DFT results

In3Al2P5 (Cm), neutral Al vacancy (site 2 of 2), 30-atom cell, from the pure elements; GGA-PBE; E_f 4.75 eV
Ni₂GeSi (P2₁/m), neutral V_{Ni} defect (site 1 of 2), 32-site supercell; GGA-PBEsol; density of states within about 0.4 eV of the Fermi energy 0.327 states/eV per atom
LuNi2B2C (I4/mmm), (100) surface, 6.9 Å film; r²SCAN; electron work function 4.28 eV
diniobium carbide (Nb₂C), (101̄0)-oriented slab, ≈8 Å thick, Nb → V substitution at the outermost Nb sites; GGA-PBEsol; magnetic moment 0.30 Bohr magnetons per atom
AlNbTiC (P6₃mc), (112̄0) slab, 7.7 Å thick layer; r²SCAN; density of states within about 0.2 eV of the Fermi energy 0.565 states/eV per atom
wurtzite gallium antimonide, (112̄0) slab, 12.9 Å thick layer; HSE06@PBE; valence band maximum below the vacuum level 4.84 eV [lab value: GaSb (F-43m): ionisation energy 4.8 eV (photoemission threshold)]
rock-salt titanium carbide (Fm3̄m), (001) slab, 6.4 Å thick layer; GGA-PBEsol (remark: doubtful); electron work function 4.50 eV [lab value: work function 3.8 eV ((001) face, experiment quoted from Oshima et al.)]
2H-tantalum disulfide (P6₃/mmc), 2D form, 1L; LDA; electron work function 6.14 eV [lab value: TaS2 (P63/mmc): work function 5.6 eV]
Zr₂HfN₃ (Immm); r²SCAN; density of states within about 0.2 eV of the Fermi energy 0.311 states/eV per atom
GST124 (GeSb₂Te₄) (R3m); LDA; average volume per atom 30.0 Å³/atom
TiZrSnHfS₈ (P2/m); GGA-PBE (remark: doubtful: it includes the strain energy of another functional's geometry); heat of formation -1.19 eV atom⁻¹
Li₁₈SbAs₅ (P6̄2m); AM05; heat of formation -0.65 eV atom⁻¹